Computed values

orthorhombic AlB2PAs2 (No. 44), +3.6% strain applied along the [010] axis / r2SCAN / theoretical band gap: 0.79 eV
rocksalt lead selenide (No. 225), shear strain of +5.4% between the [001] and [110] directions / mTASK / theoretical band gap: 1.06 eV; vs expt.: unstrained PbSe (NaCl type, Fm-3m): band gap 0.26 eV (at L)
tetragonal Ca2MnO2Cl2 (No. 139) / HSE06 (remark: doubtful) / theoretical band gap: 1.16 eV
monoclinic AgHg2InSe2S2 (No. 8) / GAM / theoretical band gap: 0.00 eV
orthorhombic TiW2 (No. 67) / HSE06 / theoretical band gap: 0.00 eV
tetragonal TaPd (No. 129), ε = +1.6% along [100], all other strain components zero / HSE06 / theoretical band gap: 0.00 eV
rhombohedral SrMg2TeO6 (No. 148) / GW (G₀W₀@HSE06) / theoretical band gap: 6.24 eV
tetragonal ZnTl2 (No. 140), lattice parameters set to ZnIn2 values / HSE12s+SOC / theoretical band gap: 0.00 eV
tetragonal AgCd2AlSe4 (No. 121) / HSE06 / theoretical band gap: 1.84 eV
trigonal ordered Mg0.75Zn0.25O (No. 156) / HSE06 / theoretical band gap: 3.85 eV
NbReSe2Te2 (P3m1) / HSE06 / theoretical band gap: 0.00 eV
orthorhombic KTlGeCl5Br (No. 44), lattice parameters set to RbTlGeCl5Br values / HSE06 / theoretical band gap: 2.78 eV
cubic manganese (No. 223) / HSE06 / theoretical band gap: 0.00 eV; vs expt.: Mn (P4132): band gap 0 eV (a metal, no gap)
monoclinic Y2In2Se (No. 12) / HISS / theoretical band gap: 0.00 eV
trigonal SnGe9Si2 (No. 156) / HSE06 / theoretical band gap: 0.00 eV
orthorhombic AgSnSb (No. 46) / HSE06 / theoretical band gap: 0.00 eV
NiAs-type scandium monotelluride, +3% strain applied along the [11-20] axis / r²SCAN+SOC / theoretical band gap: 0.00 eV
Ba2LaTaO6 (C2/m), -2% biaxial strain in the (001) plane / MN12-SX / theoretical band gap: 5.14 eV
B4PSb3 (R3m) / PBEsol / theoretical band gap: 0.42 eV
monoclinic GaAlB2N4 (No. 6), (010) biaxial strain, ε = -3% / LDA / theoretical band gap: 4.12 eV
NiCuAl (Cmcm) / PBEsol / theoretical band gap: 0.00 eV
1T-silicon ditelluride (No. 164), lattice parameters set to AsTe2 values / r²SCAN+SOC / theoretical band gap: 0.00 eV
Sr2Ca2Ru4SiGe3 (I4mm), +2.4% biaxial strain in the (001) plane / rev-vdW-DF2 / theoretical band gap: 0.00 eV
monoclinic Cu3ScAl2O6 (No. 12) / HSE06 / theoretical band gap: 3.56 eV